| Crystal | Space group | System | Method | Theoretical Eg (direct) [eV] | measured |
|---|---|---|---|---|---|
| α-Bi2SeO5 | Aem2 | +1.5% biaxial strain in the (001) plane | M06-HF | 10.32 | - |
| ZnTe | F-43m | +4.5% shear strain between [001] and [110] | r2SCAN+D3(BJ)-ATM | 1.686 | unstrained ZnTe (F-43m): band gap 2.39 eV (2 K) |